According to PET-OMAD-S (machine-learned potential), spinel-type lithium orthomolybdate (remark: without LO-TO splitting) has a highest-frequency Γ mode without LO–TO splitting of 897 1/cm.
At the MACE-MPA-0 (machine-learned potential) level, Zn₄P₂S [#123] (remark: without LO-TO splitting) shows a highest-frequency Γ mode without LO–TO splitting of 253 1/cm.
According to PBEsol, RbInTe₂ [#140] (remark: without LO-TO splitting) has a highest-frequency Γ mode without LO–TO splitting of 183 1/cm.
At the GFN1-xTB (tight binding) level, AlB₄N₅ [#160] (remark: without LO-TO splitting) shows a highest-frequency Γ mode without LO–TO splitting of 1129 1/cm.
According to PBEsol, aluminium diboride (AlB₂) [#191] ((0001) in-plane biaxial strain of -1.5%) (remark: without LO-TO splitting) has a highest-frequency Γ mode without LO–TO splitting of 1048 1/cm. Experimentally, unstrained AlB2 (hexagonal AlB2-type, P6/mmm) has a highest zone-centre phonon of 980 cm⁻¹ (Raman scattering).
At the PBEsol level, an isolated sheet of tungsten(IV) telluride (WTe₂) (remark: without LO-TO splitting) shows a highest-frequency Γ mode without LO–TO splitting of 247 1/cm.
According to PBEsol, Mg₃FeF₈ [#65] (remark: without LO-TO splitting) has a highest-frequency Γ mode without LO–TO splitting of 504 1/cm.
According to PBEsol, In2PAs [P-4m2] (+0.75% biaxial strain in the (001) plane) (remark: without LO-TO splitting) has a highest-frequency Γ mode without LO–TO splitting of 296 1/cm.
At the BLYP+D3(BJ) level, Na₄H₃F [#123] (under +1.5% shear between [110] and [001]) (remark: without LO-TO splitting) shows a highest-frequency Γ mode without LO–TO splitting of 1009 1/cm.
According to PBE, barium diiodide (BaI₂) [#225] (remark: without LO-TO splitting) has a highest-frequency Γ mode without LO–TO splitting of 73 1/cm.
According to RPBE, AgAu₂Sn [#216] (remark: without LO-TO splitting) has a highest-frequency Γ mode without LO–TO splitting of 118 1/cm.
According to PBEsol, LaTaO4 [Cmmm] (remark: without LO-TO splitting) has a highest-frequency Γ mode without LO–TO splitting of 786 1/cm. When LaTaO4 (P21/c) is measured, the highest zone-centre phonon is 832 cm⁻¹ (polycrystal, 97.5% dense, infrared reflectivity fit).
According to r²SCAN, ordered In₀.₅Al₀.₅P₀.₅Sb₀.₅ [#25] (+2.4% uniaxial deformation along [001]) (remark: without LO-TO splitting) has a highest-frequency Γ mode without LO–TO splitting of 361 1/cm.
According to PET-MAD-S 1.6+D3(BJ) (machine-learned potential), ordered Rb₀.₂Cs₀.₈I₀.₆Br₀.₄ [#123] (remark: without LO-TO splitting) has a highest-frequency Γ mode without LO–TO splitting of 104 1/cm.
At the PBE level, zinc-blende InAs [F-43m] (+2% biaxial strain in the (110) plane) (remark: without LO-TO splitting) shows a highest-frequency Γ mode without LO–TO splitting of 196 1/cm. As measured, unstrained InAs (F-43m) has a highest zone-centre phonon of 216.3 cm⁻¹ (Raman line scan).
According to PBE, Li₂NbBiO₆ [#148] ((0001) in-plane biaxial strain of +2.25%) (remark: without LO-TO splitting) has a highest-frequency Γ mode without LO–TO splitting of 705 1/cm.
At the PET-OMAD-S (machine-learned potential) level, titanium monosilicide (TiSi) [#65] ((001) in-plane biaxial strain of +1.5%) (remark: without LO-TO splitting) shows a highest-frequency Γ mode without LO–TO splitting of 364 1/cm.
According to PET-MAD-S 1.6 (machine-learned potential), GaAl6SbAs6 [Cm] (remark: without LO-TO splitting) has a highest-frequency Γ mode without LO–TO splitting of 378 1/cm.
At the PBE level, gallium monoarsenide (GaAs) (remark: without LO-TO splitting) shows a highest-frequency Γ mode without LO–TO splitting of 252 1/cm. Experimentally, GaAs (F-43m) has a highest zone-centre phonon of 269 cm⁻¹ (far-infrared ellipsometry).
According to SevenNet-l3i5 (machine-learned potential), RuPdSi₂ [#4] (remark: without LO-TO splitting) has a highest-frequency Γ mode without LO–TO splitting of 339 1/cm.
At the PET-OMat-S (machine-learned potential) level, TaNb₂P₃ [#8] (remark: without LO-TO splitting) shows a highest-frequency Γ mode without LO–TO splitting of 406 1/cm.
According to PET-OMat-S+D3(BJ) (machine-learned potential), AuAl₅S₈ [#216] (remark: without LO-TO splitting) has a highest-frequency Γ mode without LO–TO splitting of 480 1/cm.
At the PET-OMat-S (machine-learned potential) level, HfMoC [#156] (remark: without LO-TO splitting) shows a highest-frequency Γ mode without LO–TO splitting of 615 1/cm.
At the PBEsol level, MgGa₂GeN₄ [#82] ((110) in-plane biaxial strain of -1.5%) (remark: without LO-TO splitting) shows a highest-frequency Γ mode without LO–TO splitting of 714 1/cm.